Compound	Symmetry	Case	Method	Remark	Result	observed
cesium rubidium potassium arsenide (CsRb3K2As2)	P3m1, no. 156	barium at the cesium position, 1/4 substitution	HSE06	-	theoretical largest eigenvalue gap in the neighborhood of the Fermi level 0.392 eV; theoretical ε(lowest unoccupied) − ε(highest occupied) 0.000 eV	-
rubidium nickel chloride (Rb2NiCl5)	I4mm, no. 107	potassium at the rubidium position, 1/8 substitution	PBEsol	-	theoretical largest eigenvalue gap in the neighborhood of the Fermi level 0.399 eV; theoretical ε(lowest unoccupied) − ε(highest occupied) 0.399 eV	-
MgS2O7	P-1, no. 2	tellurium at the sulfur position (4-fold site), 1/8 substitution	HSE06	-	theoretical largest eigenvalue gap in the neighborhood of the Fermi level 5.187 eV; theoretical ε(lowest unoccupied) − ε(highest occupied) 5.187 eV	-
NaYCoWO6	P21, no. 4	neutral yttrium antisite on the sodium site, 40-atom host supercell	HISS	doubtful	theoretical largest eigenvalue gap in the neighborhood of the Fermi level 3.035 eV; theoretical ε(lowest unoccupied) − ε(highest occupied) 0.643 eV	-
ordered Cd0.125Zn0.875Te	P3m1, no. 156	neutral tellurium vacancy (site 8 of 8), 48-atom host supercell	HSE06	-	theoretical largest eigenvalue gap in the neighborhood of the Fermi level 1.898 eV; theoretical ε(lowest unoccupied) − ε(highest occupied) 1.898 eV	-
KHO	P21/c, no. 14	-	r2SCAN	-	theoretical largest eigenvalue gap in the neighborhood of the Fermi level 4.559 eV; theoretical ε(lowest unoccupied) − ε(highest occupied) 4.559 eV	-
B3 MgTe	-	-	GW (G₀W₀@r²SCAN)	-	theoretical largest eigenvalue gap in the neighborhood of the Fermi level 3.885 eV; theoretical ε(lowest unoccupied) − ε(highest occupied) 3.885 eV	band gap = 3.6 eV
wadsleyite (Mg2SiO4)	-	antimony at the silicon position, 1/4 substitution	M08-SO	doubtful	theoretical largest eigenvalue gap in the neighborhood of the Fermi level 4.213 eV	undoped Mg2SiO4 (forsterite, Pnma): band gap = 8.7 eV (300 K, normal-incidence specular reflectance)
HgZn5S3Se3	Pmm2, no. 25	neutral selenium vacancy (site 1 of 3), 24-atom host supercell	GW (G₀W₀@PBEsol)	-	theoretical largest eigenvalue gap in the neighborhood of the Fermi level 2.471 eV; theoretical ε(lowest unoccupied) − ε(highest occupied) 2.471 eV	-
Fr2TaOCl5	I4mm, no. 107	tellurium at the chlorine position (site 2 of 2), 1/20 substitution	PBEsol	-	theoretical largest eigenvalue gap in the neighborhood of the Fermi level 0.725 eV; theoretical ε(lowest unoccupied) − ε(highest occupied) 0.725 eV	-
SrGeOSe2	P212121, no. 19	-	DD-r²SCANH	-	theoretical largest eigenvalue gap in the neighborhood of the Fermi level 4.325 eV; theoretical ε(lowest unoccupied) − ε(highest occupied) 4.325 eV	band gap = 3.16 eV (orthorhombic)
NaMnSi2O6 pyroxene	-	neutral oxygen vacancy (site 1 of 3), 40-atom host supercell	r2SCAN	-	theoretical largest eigenvalue gap in the neighborhood of the Fermi level 0.515 eV; theoretical ε(lowest unoccupied) − ε(highest occupied) 0.515 eV	-